Simulation summary

## cassiterite (stannic oxide), +3.6% equibiaxial strain in (110)
PBEsol+D3 results
average volume per atom: 12.7 Å^3/atom
expt.: unstrained SnO2 (P42/mnm): volume 11.91 Å³/atom (diffraction)